First-principles data

Y2GeTe7 (Cmm2) by r2SCAN+D4 -> formation energy -0.83 eV per atom
tetragonal Ga5Cu3As2Se6 (P-42m) by HSE06 -> formation energy -0.59 eV per atom
orthorhombic LiB2CN (Pmma) by r2SCAN+rVV10 -> formation energy -0.78 eV per atom
tetragonal zirconium tetrachloride (I41/amd) by r2SCAN+D4 -> formation energy -2.07 eV per atom [expt.: ZrCl4 (monoclinic, P2/c): formation enthalpy -979.8 kJ/mol, or -2.031 eV/atom (298 K)]
InGaTe2 (P63mc) by HSE06+D3 -> formation energy -0.36 eV per atom
zinc-blende aluminum nitride by HSE06 -> formation energy -1.49 eV per atom [expt.: AlN (P63mc): formation enthalpy -76.1 kcal/mol (298 K, dissociation pressure)]
rhombohedral PtLu2H2Se (R3m) by r2SCAN+D3 -> formation energy -1.10 eV per atom
Li2PtH3 (Immm) by r²SCAN -> formation energy -0.49 eV per atom
Dy2Sc3S6 (C2/c) by r²SCAN -> formation energy -2.28 eV per atom
tetragonal BePtIr2 (P4mm) by r²SCAN -> formation energy -0.26 eV per atom
orthorhombic Ni5Te4 (Pmm2) by r²SCAN -> formation energy -0.18 eV per atom
SrSn4Te5 (I4/m) by r2SCAN+rVV10 -> formation energy -0.61 eV per atom
rhombohedral Rb2H (R-3m) by r2SCAN+rVV10 -> formation energy -0.12 eV per atom
tetragonal Ga5V2 (P4/mbm) by r²SCAN -> formation energy -0.30 eV per atom [expt.: formation enthalpy -116 kJ/mol (powder, 298 K, direct synthesis calorimetry)]
hexagonal Ca5As3 (P63/mcm) by r2SCAN+rVV10 -> formation energy -1.33 eV per atom
orthorhombic W4Rb2O13 (Cmm2) by r²SCAN -> formation energy -2.37 eV per atom